CHGNet 0.3.0 (machine-learned potential) run on GeSi3 (space group P21/m) (remark: without LO-TO splitting) finished: highest zone-center phonon frequency = 347 cm-1; vs measured: Si0.75Ge0.25 (diamond-type random alloy, Fd-3m): highest zone-centre phonon 502 cm⁻¹ (film, 300 K, Raman scattering)
SCAN run on BiBr3, sheet finished: electron affinity = 4.40 eV
r²SCAN run on Na2YAgBr6 (space group Fm-3m) finished: calculated smallest direct gap = 3.637 eV
PBEsol run on layered alpha-LiAlO2, (0001) plane strained biaxially by -1% finished: volume = 7.9 Å³/atom; vs measured: unstrained LiAlO2 (P41212): volume 10.52 Å³/atom (diffraction)
mBJ run on SnSi2O6 (space group C222) (remark: doubtful) finished: hole mass (harmonic mean over directions) = 2.696 m_e
HSEsol run on KBiHf2O6 (space group I-42m) finished: calculated smallest direct gap = 3.537 eV
PBE run on Fe4Co3Pt (space group P4/mmm), (100) plane strained biaxially by +2% finished: volume = 12.3 Å³/atom
vdW-DF-cx run on 3R-NbS2 (space group R3m), shear strain of +0.75% between the [0001] and [11-20] directions finished: density of states within about 0.2 eV of the Fermi level = 0.861 states/eV per atom, mean Fermi velocity = 2.511 10⁵ m/s
optB88-vdW run on Pt3Ge5S3Se5, sheet (remark: doubtful) finished: work function = 4.29 eV
GFN1-xTB (tight binding) run on nevskite (BiSe) finished: volume = 26.7 Å³/atom; vs measured: BiSe (Fm-3m): volume 26.87 Å³/atom (diffraction)
PBE run on RuPt2Ni (space group P4/mmm), uniaxial strain ∥ [110]: -3.6% (remark: without LO-TO splitting) finished: highest zone-center phonon frequency = 224 cm-1
LDA run on RbScCuN2 (space group P-4m2) finished: volume = 17.6 Å³/atom
PBEsol run on WC (space group P63mc), on the lattice of WN finished: mean distance to the nearest neighbour = 1.993 Å, mean distance from the C site to its 4 nearest neighbours = 2.041 Å
PBE run on AuCu9Sn2 (space group P3m1) finished: volume = 15.3 Å³/atom
PBE run on MnPbO3 (space group R3m), at the lattice parameters of MnSnO3 finished: largest spin moment on one atom = 2.690 μB
WC run on MnSe2O6 (space group P2_1/c), uniaxial strain ∥ [001]: +1.5% finished: largest spin moment on one atom = 2.615 μB